DFT results

vdW-DF-cx run on YCBr in C2/m finished: formation enthalpy = -1.33 eV/atom
DFT-r2SCAN run on ZrNbC2 in R-3m, (11-20) surface, 4.8 Å film finished: surface formation energy = 3.45 J/m2
DFT (LDA) run on GaAlAsSb in P3m1, (11-20) surface plane, thickness t = 4.1 Å finished: calculated bandgap = 1.57 eV
DFT-PBE run on t-hafnium oxide, (100) surface plane, thickness t = 8.9 Å (remark: doubtful: it includes the strain energy of another functional's geometry) finished: surface formation energy = 1.42 J/m2
HSE06@PBE run on wurtzite cadmium telluride in P6_3mc, (10-10) surface plane, thickness t = 11.9 Å finished: calculated bandgap = 1.96 eV; vs measured: CdTe (wurtzite, P63mc): band gap = 1.53 eV (nanostructure, micro-photoluminescence)
DFT-HSE06 run on MgCdZn2O4 in I-42m finished: calculated bandgap = 2.47 eV
DFT-PBE run on Si6CSn3Ge2 in Cm finished: volume = 21.0 A^3/atom
PBE+D3(BJ) run on TaMoS2Se2 in Pm finished: formation enthalpy = -0.89 eV/atom